First-principles data

When Sn$_4$S$_5$Se$_3$ (space group P3m1, trigonal) (-1.5% biaxial strain in the (0001) plane) is calculated with B3LYP, the calculated min. direct gap is 1.732 eV. Experimentally, unstrained SnS1.25Se0.75 (alloy, P-3m1) has an optical gap of 1.71 eV (300 K, piezoreflectance). We ran DFT (PBEsol) on RuNi$_2$Ga (space group Fm-3m, cubic) (remark: without LO-TO splitting) and found that its highest optical phonon frequency at Γ is 218 cm⁻¹. When Bi$_2$RuFeO$_6$ (space group C2/m, monoclinic) is calculated with PET-OMat-S (machine-learned potential) (remark: without LO-TO splitting), the highest optical phonon frequency at Γ is 633 cm⁻¹. When PbZnSSe (space group P3m1) is calculated with HSE06 hybrid DFT, the calculated min. direct gap is 2.258 eV. When HfZrSi$_2$O$_8$ (space group I-4m2, tetragonal) (+1% biaxial strain in the (110) plane) is calculated with PET-OMat-S (machine-learned potential), the E$_{strain}$ is 2.163 meV per atom and the half-trace of the in-plane stress tensor (compression negative) is 3.108 GPa. When MgZnO$_2$ (space group Cm, monoclinic) (+1.5% uniaxial strain along [010]) is calculated with DFT (PBE), the d$_{max}$ from O to its first coordination shell is 2.020 angstrom and the average lateral strain is -0.528 %. We ran PBE+U on Eu$_4$SrSe$_5$ (space group C2/m, monoclinic) and found that its mean atomic volume is 30.6 Å3/atom. We ran r2SCAN meta-GGA on GaAlP2 (space group P-4m2) and found that its mean atomic volume is 20.6 Å3/atom. We ran vdW-DF on CdZn$_4$O$_5$ (space group Cm, monoclinic) and found that its electron effective mass is 0.14 m0. When HfNbTi$_2$O$_8$ (space group Cmm2, orthorhombic) is calculated with SCAN, the net magnetic moment μ is 0.08 μB per atom. We ran PET-OMat-S (machine-learned potential) on RuNi$_3$GeSi$_3$ (space group Pm, monoclinic) and found that its polycrystalline shear modulus in the Voigt-Reuss-Hill approximation is 83.40 GPa, its VRH-averaged elastic modulus E is 215.4 GPa, its Hill-averaged Poisson ratio is 0.291, its longitudinal sound velocity v$_l$ (polycrystalline) is 6.368 km s⁻¹, its aggregate shear-wave velocity V$_S$ is 3.455 km s⁻¹ and its Θ$_D$ (elastic) is 489.4 K. We ran GW (G0W0 from PBE) on ScInAlN$_3$ (space group P3m1, trigonal) (+2% biaxial strain in the (0001) plane) and found that its calculated min. direct gap is 3.147 eV. We ran DFT-LDA on ScHO$_2$ (space group Cmc2$_1$, orthorhombic) and found that its calculated band gap is 4.33 eV. We ran DFT (PBE) on In$_2$GaAlN$_4$ (space group P-42m, tetragonal) and found that its single-crystal elastic constant C33 is 210.1 GPa, its single-crystal elastic constant C44 is 104.9 GPa, its Hill-averaged Poisson ratio is 0.284, its empirically predicted hardness H$_V$ is 11.32 GPa, its longitudinal sound velocity v$_l$ (polycrystalline) is 6.493 km s⁻¹ and its aggregate shear-wave velocity V$_S$ is 3.565 km s⁻¹. When In$_3$GaTe$_4$ (space group I-42m, tetragonal) is calculated with DFT-LDA (remark: without LO-TO splitting), the highest optical phonon frequency at Γ is 203 cm⁻¹. We ran TPSS on InGa2SbAs2 (space group P3m1) (remark: doubtful: it includes the strain energy of another functional's geometry) and found that its formation energy is -0.18 eV/atom. When Hf$_3$GeSi$_2$N$_8$ (space group Pm, monoclinic) is calculated with HSE06@PBE, the calculated band gap is 3.30 eV. When Mg$_2$Sb (space group I4/mmm, tetragonal) is calculated with DFT (PBEsol), the mean atomic volume is 23.2 Å3/atom. We ran SCAN on In$_2$GeSiO$_7$ (space group Cm, monoclinic) (-1.5% biaxial strain in the (001) plane) and found that its calculated band gap is 3.15 eV. We ran DFT (PBE) on InAl5 (space group C2/m) (+4.5% uniaxial strain along [001], other dimensions held) and found that its mean nearest-neighbor separation is 2.928 angstrom, its minimum distance from Al to its nearest neighbors is 2.872 angstrom and its d$_{max}$ from Al to its first coordination shell is 3.224 angstrom. When HfTi$_3$Si$_4$ (space group Pmmm, orthorhombic) is calculated with DFT (PBEsol), the unit-cell edge length a is 3.666 angstrom, the b lattice parameter is 4.266 angstrom, the c-axis lattice parameter is 7.606 angstrom, the ρ is 6.065 g/cm^3, the mean nearest-neighbor separation is 2.622 angstrom and the minimum distance from Si to its nearest neighbors is 2.593 angstrom. When rutile RuO$_2$ (at 4.5 GPa) is calculated with DFT (PBE), the mean atomic volume is 10.5 Å3/atom. When RuO2 (P42/mnm) at ambient pressure is measured, the volume is 10.45 Å³/atom (diffraction). When Hf3Nb4C3N4 (space group Cm) is calculated with revTPSS, the mean density of states in a window of roughly ±0.4 eV centred on E$_F$ is 0.327 states/eV per atom. We ran DFT-LDA on ZrPbS (space group P4/nmm) (at 0.5 GPa) and found that its calculated band gap is 0.00 eV.